{"compound": "antimony triselenide (Sb2Se3)", "space_group": "P2_1/m", "measured": "Sb2Se3 (Pnma): band gap = 1.15 eV", "method": "HISS", "calculated E_g [eV]": 0.7}
{"compound": "WCr4(110)", "space_group": "I4/m", "system": "9.2-Å-thick slab", "method": "DFT-LDA", "calculated E_g [eV]": 0.0}
{"compound": "Ga2Al2NP3(010)", "space_group": "Cm", "system": "3.7-Å-thick slab", "method": "DFT (PBEsol)", "calculated E_g [eV]": 2.3}
{"compound": "CoCuSn4(11-20)", "space_group": "R-3m", "system": "4.4-Å-thick slab", "method": "hybrid DFT (HSE06)", "calculated E_g [eV]": 0.0}
{"compound": "TaTiNbMo5", "space_group": "Fmm2", "method": "hybrid DFT (HSE06)", "calculated E_g [eV]": 0.0}
{"compound": "titanium trisulfide (TiS3)", "space_group": "Cmcm", "system": "2D slab, thickness 1 layer", "measured": "bulk TiS3 (P21/m): band gap = 1.3 eV", "method": "HISS", "calculated E_g [eV]": 1.5}
{"compound": "ordered Ta1.5Nb0.5Ru", "space_group": "Amm2", "method": "DFT (r2SCAN)", "calculated E_g [eV]": 0.0}
{"compound": "Hf2CN(110)", "space_group": "P4/nmm", "system": "6.8-Å-thick slab", "method": "DFT (PBEsol)", "calculated E_g [eV]": 0.0}
{"compound": "Sc3Au2CuZn3", "space_group": "P-62m", "method": "hybrid DFT (HSE06)", "calculated E_g [eV]": 0.0}
{"compound": "Rb2CdSnTe4(100)", "space_group": "I-42m", "system": "8.8-Å-thick slab", "method": "hybrid DFT (HSE06)", "calculated E_g [eV]": 2.2}
{"compound": "ordered Mg0.4Cd0.6S0.6Te0.4", "space_group": "R3m", "method": "sX-LDA", "calculated E_g [eV]": 0.6}
{"compound": "pyrite PdN2", "space_group": "Pa-3", "method": "HISS", "calculated E_g [eV]": 0.3}
{"compound": "ordered In0.25Al0.625Ga0.125P0.75Sb0.25", "space_group": "Pm", "method": "M05", "calculated E_g [eV]": 1.9}
{"compound": "hexagonal InGaO3", "measured": "InGaO3 (β-Ga2O3 type, C2/m): band gap = 3.3 eV (approximate)", "method": "r²SCAN+D3(BJ)", "calculated E_g [eV]": 2.2}
{"compound": "Li2SiO3", "space_group": "Cmc21", "system": "(110) surface, 4.7 Å film", "method": "PBE0@PBE", "calculated E_g [eV]": 6.2}
{"compound": "ordered In0.8Al0.2P(100)", "space_group": "I-4m2", "system": "8.2-Å-thick slab", "measured": "In0.8Al0.2P (P63mc): band gap = 1.8 eV (nanostructure, 300 K, broad cathodoluminescence peak assigned to the shell)", "method": "hybrid DFT (HSE06)", "calculated E_g [eV]": 2.0}
{"compound": "CaBi2O4(001)", "space_group": "C2/m", "system": "18.3-Å-thick slab", "method": "hybrid DFT (HSE06)", "calculated E_g [eV]": 3.1}
{"compound": "germanium ditelluride (GeTe2)", "space_group": "I-42d", "system": "(110) surface, 10.3-Å-thick slab", "measured": "GeTe2 (phase not stated): optical gap = 0.82 eV (film, annealed at 100 °C, partly crystallised, Tauc plot)", "method": "GW (G0W0@r²SCAN)", "calculated E_g [eV]": 1.1}
{"compound": "NbPt3Al2", "space_group": "P4/mmm", "system": "(101) surface, 5.5 Å film", "method": "PBEsol+DMFT", "calculated E_g [eV]": 0.0}
{"compound": "SrAgBiSe3", "space_group": "P21/m", "system": "(010) surface, 4.2 Å film", "method": "hybrid DFT (HSE06)", "calculated E_g [eV]": 2.5}
{"compound": "Hf2ZrVN4(11-20)", "space_group": "R3m", "system": "4.7-Å-thick slab", "method": "vdW-DF-cx", "calculated E_g [eV]": 0.0}
{"compound": "Mg3La3PdIn2(10-10)", "space_group": "P-62m", "system": "19.8-Å-thick slab", "method": "hybrid DFT (HSE06)", "calculated E_g [eV]": 0.0}
{"compound": "Al2AsN", "space_group": "Cm", "method": "BLYP", "calculated E_g [eV]": 1.3}
{"compound": "Y2BiTe(11-20)", "space_group": "R-3m", "system": "10.9-Å-thick slab", "method": "r²SCAN+D3(BJ)-ATM+SOC", "calculated E_g [eV]": 0.0}
{"compound": "Au4Zn", "space_group": "R-3m", "method": "HSE12s", "calculated E_g [eV]": 0.0}
{"compound": "Zr2TiC2", "space_group": "C2/m", "system": "(010) surface, 9.3 Å film", "method": "hybrid DFT (HSE06)", "calculated E_g [eV]": 0.0}
{"compound": "AuAg4In", "system": "(100)-oriented film, film thickness ~13 Å, plane indexed on the ordered lattice", "method": "hybrid DFT (HSE06)", "calculated E_g [eV]": 0.0}
{"compound": "Ag9Cu", "space_group": "P4/mmm", "system": "(101) surface, 11.3 Å film", "method": "DFT (PBEsol)", "calculated E_g [eV]": 0.0}
{"compound": "ordered Mg0.2Cd0.8Te(11-20)", "space_group": "R3m", "system": "4.6-Å-thick slab", "method": "HISS", "calculated E_g [eV]": 3.2}
{"compound": "PbSnSe2", "space_group": "C2/m", "method": "SG4", "calculated E_g [eV]": 0.0}
{"compound": "BaAuGe(11-20)", "space_group": "P-6m2", "system": "11.1-Å-thick slab", "method": "hybrid DFT (HSE06)", "calculated E_g [eV]": 0.0}
{"compound": "TiAu2Al", "system": "(110)-oriented film, t ≈ 9 Å, outermost Al atoms replaced with Ga", "method": "DFT (r2SCAN)", "calculated E_g [eV]": 0.0}